Computed values

[DFT-PBEsol] Sn2CGe(10-10) surface [P63mc], 16.9 Å film: average DOS within approximately ±0.2 eV of the Fermi level = 0.411 states/eV per atom
[PBE+D4] InGaAl2N4 [P2221], neutral antisite Ga on the Al sublattice (site 2 of 2), 32-atom cell, from the pure elements (remark: doubtful: it includes the strain energy of another functional's geometry): defect formation energy = 1.80 eV
[HSE06@PBE] Al2O3(11-20) surface [R-3], 9.7 Å film: electron affinity = 3.28 eV [lab value: Al2O3 (phase not stated): electron affinity 1.92 eV]
[DFT-PBE] PbSi2Ge3(100) surface [I-4m2], 8.2 Å film: work function φ = 4.55 eV
[DFT-PBEsol] Hf3Ge2 [P4/mbm], neutral Hf interstitial, 40-atom cell, Ge-rich: defect formation energy = 5.92 eV
[SCAN] HfTi2N3(10-10) surface [P-3m1], 5.3 Å film: work function φ = 4.15 eV
[RPBE] W7Ta [P-4m2]: average DOS within approximately ±0.4 eV of the Fermi level = 0.468 states/eV per atom
[PBE+D3(BJ)] Au [Im-3m], (110) surface, 9.2 Å film: average DOS within approximately ±0.2 eV of the Fermi level = 0.307 states/eV per atom
[DFT-PBE] GaAlB2N4 [P3m1], Zn-on-Ga substitution, 1 in 4: substitutional energy = 1.73 eV
[DFT-PBE] MgSnO3, (0001) film, about 10 Å thick, with Ca for the outermost Mg: electron affinity = 1.07 eV
[DFT-r2SCAN] ordered Sn0.125Si0.375Ge0.5 [Cm], B-on-Si substitution (site 1 of 3), 1 in 12: average DOS within approximately ±0.4 eV of the Fermi level = 0.100 states/eV per atom
[PW91] WSiC2 [P3m1], neutral W monovacancy (site 1 of 2), under -0.5% of biaxial strain in the (0001) plane (on the ordered crystal's own axes), 32-atom cell, from the pure elements (remark: doubtful: it includes the strain energy of another functional's geometry): defect formation energy = 3.01 eV
[DFT-PBE] NbAs(100) surface [I41md], 3.4 Å film (remark: doubtful: the cells may differ in a second way, such as a distortion that only some of them made, so their differences needn't come from the stated change): work function φ = 4.83 eV
[DFT-r2SCAN] Hf2SnGeO8 [Cmmm], neutral H interstitial, 24-atom cell: maximum host-atom displacement Δr_max = 0.240 Å
[DFT-PBE] SiO2, (100) film, about 8 Å thick, with Se for the outermost O: average nearest-neighbor distance ⟨d_NN⟩ = 1.769 Å, out-of-plane distance between the outermost atoms = 5.681 Å, first-neighbor distance from a substitutional site to the film's host atoms = 2.205 Å
[DFT-r2SCAN] Ba2Sr2HfZr3O12 [P-1]: formation enthalpy = -3.66 eV atom⁻¹
[DFT-PBEsol] ordered Sn0.25Si0.75O2 [Immm], Ag-on-Si substitution (6-fold site), 1 in 12: total magnetic moment per cell = 1 μB, largest local spin magnetic moment μ_spin = 0.383 μB
[PBE+D3(BJ)] SnPt3S2Se6 [P2/m], atomically thin sheet, 1 layer: cleavage energy = 0.50 J/m2
[DFT (LDA)] 2H-MoS2, neutral interstitial S, 24-atom cell, S-rich (remark: doubtful: it includes the strain energy of another functional's geometry): defect formation energy = 1.78 eV
[DFT-r2SCAN] Co4NiSi10 [P-1], neutral interstitial Si, 30-atom cell, from the pure elements (remark: doubtful: it includes the strain energy of another functional's geometry): defect formation energy = 2.41 eV
[DFT (LDA)] NaTaO3 [R3c]: formation enthalpy = -3.00 eV atom⁻¹ [lab value: NaTaO3 (orthorhombic perovskite, Pnma): formation enthalpy -1378 kJ/mol (powder, 298 K, oxide melt solution calorimetry with thermochemical cycle)]
[DFT-PBE] NiH(110) surface [Fm-3m], 15.8 Å film: film thickness measured between the outermost atomic centers = 14.35 Å, shortest interatomic contact = 1.723 Å
[DFT-r2SCAN] chalcopyrite-type ZnSnSb2(110) surface, 6.7 Å film: work function φ = 4.77 eV
[DFT-PBE] MoRu(11-20) surface [P-6m2], 6.8 Å film: average DOS within approximately ±0.2 eV of the Fermi level = 1.197 states/eV per atom
[DFT (LDA)] Na6ZnS4 [P63mc] (remark: doubtful: it includes the strain energy of another functional's geometry): formation enthalpy = -1.13 eV atom⁻¹
[HSE06@PBE] rutile SnO2(100) surface, 4.8 Å film: calculated minimum vertical band gap = 3.443 eV [lab value: bulk SnO2 (P42/mnm): band gap 3.6 eV (bulk)]
[DFT-PBEsol] ordered Ge0.25Si0.75O2 [Cmmm], neutral O monovacancy (site 2 of 3), 24-atom cell: calculated largest spacing between adjacent energy levels near the Fermi level = 2.998 eV, calculated electronic gap between occupied and empty levels = 2.998 eV
[DFT-PBEsol] MgGeO3 ilmenite(0001) surface, 4.6 Å film: surface energy σ = 1.06 J/m2
[DFT (LDA)] CoNiGe2 [Pmc21] (remark: doubtful: it includes the strain energy of another functional's geometry): formation enthalpy = -0.25 eV atom⁻¹
[PET-OMat-S (machine-learned potential)] ordered InP0.5As0.5 [P3m1]: cell volume per atom = 28.0 Å3/atom
[SCAN] CsCNS, (100)-cut slab, about 8 Å thick: VBM depth below vacuum = 5.67 eV
[DFT-PBEsol] Cs4RhCuC4(11-20) surface [P-3m1], 8.4 Å film: calculated minimum vertical band gap = 0.695 eV